Simulation summary

formula, space group, case, method, remark, result, experiment
La2Co2PbSi, P4mm, -, PBEsol, -, enthalpy of formation -0.42 eV atom⁻¹, -
AsAuS, "Cm, #8", -, r2SCAN+D3(BJ), without LO-TO splitting, maximum zone-center phonon frequency (no LO-TO splitting) 310 cm-1, -
Ag2YZn2, "I4/mmm, #139", "ε_biax = +2.4% in the (110) plane, all other strains zero", r2SCAN, -, N(E) within ~0.2 eV of E_F 0.507 states/eV per atom; strain energy 13.10 meV/atom; mean in-plane normal stress in the tension-positive convention 4.282 GPa, -
Ga4La4SSe, "C2/m, #12", -, r2SCAN, -, mass density 6.201 g/cm³; mean nearest-neighbor separation 2.825 Å; unit-cell edge length a 16.19 Å; lattice parameter b 4.273 Å; cell length c 7.404 Å; conventional unit-cell parameter β 98.73 degrees, -
CoAu2CuSn2, Immm, +0.75% uniaxial strain along [100], HSE06, not the ground state, net magnetic moment μ 0.32 Bohr magnetons per atom, -
Br2FeH4O2, "C2/m, #12", -, r2SCAN, -, net magnetic moment μ 0.44 Bohr magnetons per atom, -
NbIr, P4/mmm, -1% uniaxial strain along [100], SCAN, -, theoretical energy gap 0.00 eV, "unstrained NbIr (phase not stated): band gap 0 eV (a metal, no gap)"
MoSe8Sn2W, "P3m1, #156", lattice fixed to that of Sn2WMoS8, r2SCAN+rVV10, -, N(E) within ~0.4 eV of E_F 0.238 states/eV per atom, -
B2 CoHf, -, -, TPSS, -, net magnetic moment μ 0.48 Bohr magnetons per atom, -
AuClCs2, "P4/mmm, #123", -, PBEsol, -, m_e* 0.34 m_e, -
GeMg4O8Si, "F-43m, #216", -, MACE-MPA-0+D3(BJ) (machine-learned potential), -, enthalpy of formation -2.79 eV atom⁻¹, -
BiInTe2, "C2/m, #12", -, PBEsol, -, volume 36.9 Å³ per atom, -
CsCd4P2As, P4/mmm, -, r2SCAN, -, directional harmonic mean hole mass ⟨1/m_h*⟩⁻¹ 0.292 m_e, -
AgBiCr2F8, "I422, #97", -, HSE06, -, unit-cell edge length a 5.665 Å; cell length c 10.74 Å; mass density 5.522 g/cm³; mean nearest-neighbor separation 2.056 Å, -
ilmenite-type ZnSiO3, R-3, at 10 GPa, PBEsol, -, volume 8.6 Å³ per atom, ZnSiO3 (C2/c) at ambient pressure: volume 11.05 Å³/atom (diffraction)
hexagonal barium bromide, -, uniaxially strained by +1.5% along [1-100], PBEsol, without LO-TO splitting, maximum zone-center phonon frequency (no LO-TO splitting) 138 cm-1, -
Cl6GeK2Zn, "R3, #146", -, B3LYP, without LO-TO splitting, maximum zone-center phonon frequency (no LO-TO splitting) 332 cm-1, -
orthorhombic tridymite (SiO2), C2221, -1% biaxial strain in the (001) plane, PBEsol, without LO-TO splitting, maximum zone-center phonon frequency (no LO-TO splitting) 1235 cm-1, "unstrained SiO2 (rutile (stishovite), P42/mnm): highest zone-centre phonon 967 cm⁻¹ (Raman scattering)"
Ga2GeN4Zn, "I-4, #82", -, HSE06, -, mass density 6.104 g/cm³; mean nearest-neighbor separation 1.908 Å; unit-cell edge length a 4.485 Å; cell length c 9.021 Å; mean distance between the gallium site and the 4 closest atoms 1.947 Å, -
LiAuH2, R-3m, -, WC, -, enthalpy of formation -0.25 eV atom⁻¹, -
VNbRh6, P4/mmm, -, PBEsol, -, theoretical energy gap 0.00 eV, -
AuCa2P, "Fm-3m, #225", -, PET-OMAD-S (machine-learned potential), -, VRH shear modulus G 32.11 GPa; VRH Young's modulus 81.31 GPa; elastic stiffness c11 124.5 GPa; elastic stiffness c12 24.60 GPa; elastic stiffness c44 23.71 GPa; Hill-averaged Poisson ratio 0.266, -
Ba3Zn2O5, Immm, -, r2SCAN+rVV10, doubtful, directional harmonic mean hole mass ⟨1/m_h*⟩⁻¹ 1.774 m_e, -
PtS, P42/mmc, +2.25% shear strain between [110] and [001], BEEF-vdW, -, lowest q = 0 optical phonon frequency ν_opt (minus sign if imaginary) 100.5 cm-1, -